Calculated properties

At the PET-OMat-S (machine-learned potential) level, tetragonal Ca2AgCd in P4/mmm, no. 123 shows a Hill shear modulus of 16.87 GPa, an E_Hill of 43.19 GPa, an elastic constant C11 of 57.13 GPa, an elastic constant C12 of 16.12 GPa, an elastic constant C13 of 24.64 GPa and an elastic constant C33 of 48.92 GPa.
According to PET-OMat-S (machine-learned potential), tetragonal Ti5TaAu2 in P-4m2, no. 115 has an average volume per atom of 16.9 Å3/atom.
At the DFT (r2SCAN) level, Ge4SSe2Te in P2/m shows an average volume per atom of 22.7 Å3/atom.
According to DFT (r2SCAN), LaAl2Sb in P4/mmm (on the lattice of LaSn2Sb) has an average nearest-neighbor distance of 3.309 angstrom and a mean distance between the aluminum site and the 12 closest atoms of 3.414 angstrom.
In the lab, GeO2 (P42/mnm) shows a band gap of 4.6 eV (rutile). According to DFT (r2SCAN), rutile GeO2 in P4_2/mnm, no. 136 has a computed smallest direct gap of 2.514 eV.
According to SevenNet-0 (machine-learned potential), 211 MAX phase Ta2AlC has a formation enthalpy of -0.58 eV per atom.
At the PET-OMat-S (machine-learned potential) level, tetragonal MoRh3Al2 in P4/mmm, no. 123 shows an incompressibility of 214 GPa.
According to r2SCAN-L, monoclinic MgAgSe2O6 in C2/m, no. 12 (+2.4% uniaxial strain along [100], other dimensions held) has a N(E) within ~0.2 eV of EF of 0.259 states/eV per atom, an energy relative to the unstrained structure of 0.455 meV per atom and an axial stress under uniaxial loading (tensile positive) of 0.900 GPa.
At the SCAN level, cubic perovskite CsMgCl3 shows an average volume per atom of 26.0 Å3/atom.
At the HSEsol level, cubic Ag2AuIn in F-43m, no. 216 shows a N(E) within ~0.2 eV of EF of 0.230 states/eV per atom.
At the DFT (r2SCAN) level, Ba4CdTe5 in I4/mmm (on the lattice of Ba4SrTe5) (remark: without LO-TO splitting) shows a highest optical phonon frequency at Γ of 146 cm^-1.
According to hybrid DFT (HSE06), trigonal Nb2MoRu9 in P-3m1, no. 164 has a N(E) within ~0.4 eV of EF of 0.826 states/eV per atom, an ω_max(Γ) of the simulation cell of 224.1 cm^-1 and a mixing energy relative to NbRu3 and MoRu3 in the Pm-3m structure of -2.757 meV per atom.
According to DFT (LDA), tetragonal CoAlSi in P4/nmm, no. 129 has a computed bandgap of 0.00 eV.
At the hybrid DFT (HSE06) level, tetragonal BaNi2Pb2O7 in I4/mmm, no. 139 (remark: not the ground state; without LO-TO splitting) shows a highest optical phonon frequency at Γ of 680 cm^-1.
Experimentally, Bi2Te3 (R-3m) at ambient pressure has a smallest direct gap of 0.18 eV. At the HSE06+D3(BJ) level, alpha-Bi2Te3 (at 1.5 GPa) shows a computed smallest direct gap of 0.691 eV.
According to PET-OMat-S (machine-learned potential), monoclinic ordered SrZn0.5Cd1.5PbSi in C2, no. 5 has a formation enthalpy of -0.17 eV per atom.
According to DFT-PBEsol, triclinic BaBS3 in P1, no. 1 has an incompressibility of 28 GPa.
According to DFT (LDA), cubic Ba2ZrPbO6 in Fm-3m, no. 225 has an incompressibility of 155 GPa.
At the optPBE-vdW level, cubic MgPtCuPb in F-43m, no. 216 shows a N(E) within ~0.2 eV of EF of 0.266 states/eV per atom, an average Fermi velocity of 8.050 10⁵ m/s, an elastic constant C11 of 79.45 GPa, an elastic constant C12 of 82.37 GPa and an elastic constant C44 of 20.45 GPa.
At the AM05 level, A15 Nb3Ga shows a formation enthalpy of -0.21 eV per atom.
At the DFT-PBEsol level, monoclinic Co3Pt6Cu2Ni in C2/m, no. 12 shows a formation enthalpy of -0.06 eV per atom.
At the DFT-PBEsol level, tetragonal LaAgGa6 in P4/mmm, no. 123 shows an elastic constant C33 of 144.1 GPa, an elastic constant C44 of 45.50 GPa, a Poisson's ratio from the Hill-averaged bulk and shear moduli of 0.294, a polycrystalline longitudinal sound velocity of 4.251 km/s, a shear sound speed (polycrystalline) of 2.297 km/s and a Debye temperature ΘD from the average sound velocity of 284.5 K.
At the DFT (r2SCAN) level, monoclinic Sc2Mn3Sn in C2/m, no. 12 shows an average volume per atom of 18.5 Å3/atom.
According to vdW-DF-C09, tetragonal MnFe2ZnN in P4/mmm, no. 123 (+1% biaxial strain in the (110) plane) has a net magnetization of 1.36 μB per atom.
At the DFT (r2SCAN) level, rhombohedral Mg3Zr2 in R-3m, no. 166 shows an average volume per atom of 23.3 Å3/atom.
According to rVV10, Hf3S5Te in P31m has a formation enthalpy of -1.53 eV per atom.
According to DFT-PBEsol, MgScSe2 in R-3m has a formation enthalpy of -1.41 eV per atom.
According to DFT-PBEsol, orthorhombic ZrTe in Pnma, no. 62 (on the lattice of TiTe) (remark: without LO-TO splitting) has a highest optical phonon frequency at Γ of 282 cm^-1.
According to r2SCAN+rVV10, tetragonal TiZrNi in I4mm, no. 107 has a product of resistivity and electron mean free path in the ab plane of 9.917 10⁻¹⁶ Ω m² and a ρ0λ along c of 13.12 10⁻¹⁶ Ω m².
At the optB88-vdW level, NaAcPb2S4 in I4/mmm shows a formation enthalpy of -1.40 eV per atom.
At the DFT (r2SCAN) level, Ge2SiC in P-4m2 (at 12 GPa) shows an a-axis length of 3.461 angstrom, a unit-cell edge length c of 5.018 angstrom, a calculated density of 5.119 g cm⁻³, an average nearest-neighbor distance of 2.085 angstrom, a shortest Si nearest-neighbour distance of 2.262 angstrom and a maximum first-shell Si–neighbour separation r_max of 2.262 angstrom.
Experiment gives unstrained WP2 (C2/m) a volume of 14.60 Å³/atom (diffraction). According to SG4, WP2 in C2/m (-1.5% uniaxial strain along [100]) has an average volume per atom of 14.2 Å3/atom.